Simulation summary

[r²SCAN] KLa2NbO6 in C2/m, +2% biaxial strain in the (001) plane, other dimensions held: calculated band-gap energy = 4.21 eV
[r²SCAN] In₂Al₄N₅As in Cm: calculated band-gap energy = 0.00 eV
[HSE06] YAgSe₂ in P3m1: calculated band-gap energy = 2.66 eV
[PBEsol] Fe₅As in Cmmm: calculated band-gap energy = 0.00 eV
[MS2] GaAlPSb in P4̄m2, at 4.5 GPa: calculated band-gap energy = 0.71 eV
[HSE06] Ti₂NbAl₃ in P6̄m2: calculated band-gap energy = 0.00 eV
[r2SCAN+D3(BJ)-ATM] chalcopyrite CuGaSe2 in I-42d: calculated band-gap energy = 0.62 eV [expt.: band gap 1.65 eV (optical absorption)]
[BLYP] Mo2SnC in P-6m2: calculated band-gap energy = 0.00 eV
[HSE06] CdGeAsSb in Cc: calculated band-gap energy = 0.30 eV
[DSH] Ag2MnSiS3Se in Cm: calculated band-gap energy = 2.39 eV
[TASK] rhombohedral Ba₂BiSbO₆, +1% isotropic strain within the (0001) plane: calculated band-gap energy = 2.88 eV
[HSE06] kesterite-type CZGS, +1.5% isotropic strain within the (110) plane: calculated band-gap energy = 1.93 eV [expt.: unstrained Cu2ZnGeS4 (I-4): band gap 2.25 eV (single crystal, spectroscopic ellipsometry at room temperature)]
[rVV10] NbS₂F₂ in P1̄: calculated band-gap energy = 1.48 eV
[HSE06] NaScS₂ in R3m: calculated band-gap energy = 2.77 eV
[GAM] B2NP in Pmc21, -3.6% biaxial strain in the (100) plane, other dimensions held: calculated band-gap energy = 0.83 eV
[HLE17] Pt₃ZnO₆ in Cmmm: calculated band-gap energy = 0.42 eV
[r2SCAN0+SOC] BaSrHgSb2 in Cmc21: calculated band-gap energy = 1.13 eV
[r2SCANh] CuAl₃As₂Te₂ in P4̄m2, lattice fixed to that of CuGa₃As₂Te₂: calculated band-gap energy = 1.68 eV
[HSE06+D3(BJ)] MgB₂F₈ in C2/m (remark: doubtful): calculated band-gap energy = 10.66 eV
[vdW-DF2] CdSnF₆ in P312, lattice fixed to that of MgSnF₆: calculated band-gap energy = 3.47 eV
[r²SCAN] Na₂AgTlBr₃Cl₃ in P1 (remark: doubtful: the cell may not be fully relaxed): calculated band-gap energy = 0.85 eV
[r2SCAN+rVV10] InSnS₃ in P3̄1m, lattice fixed to that of InGeS₃: calculated band-gap energy = 0.73 eV
[r²SCAN] Mn2IrGe in P4/mmm: calculated band-gap energy = 0.00 eV
[vdW-DF3-opt2] NaSe₂F₂ in C2/m: calculated band-gap energy = 0.00 eV